## SiSSe (space group I212121)
DFT-PBEsol results
cell volume per atom: 23.6 A^3/atom

## CaF2-type NiSi2
r2SCAN+rVV10 results
cell volume per atom: 13.0 A^3/atom
lab value: volume 13.17 Å³/atom (diffraction)

## Hf4MoPd (space group P4/mmm, no. 123)
DFT-r2SCAN results
cell volume per atom: 19.2 A^3/atom

## BaAu2SnTe4 (space group I222, no. 23)
DFT-HSE06 results
cell volume per atom: 35.7 A^3/atom

## ZnIn2Te2Se2 (space group C2, no. 5)
MACE-MPA-0 (machine-learned potential) results
cell volume per atom: 32.0 A^3/atom

## NaSbTe2 (space group R-3m, no. 166)
DFT-r2SCAN results
cell volume per atom: 31.8 A^3/atom

## Zr6Si2P (space group P-62m, no. 189)
AM05 results
cell volume per atom: 18.8 A^3/atom

## Al5P2As2Bi (space group R3m, no. 160), -0.5% biaxial strain in the (0001) plane
DFT-HSE06 results
cell volume per atom: 23.3 A^3/atom

## Cs2I5Cl (space group R-3m)
DFT-r2SCAN results
cell volume per atom: 46.7 A^3/atom

## HfAs2O6F2 (space group P-3m1)
HSE06+D3 results
cell volume per atom: 15.3 A^3/atom

## PtCu2Al (space group Pmm2)
r2SCAN+rVV10 results
cell volume per atom: 12.9 A^3/atom

## Ga2AlB2N5 (space group R3m, no. 160)
PET-OMAD-S (machine-learned potential) results
cell volume per atom: 9.0 A^3/atom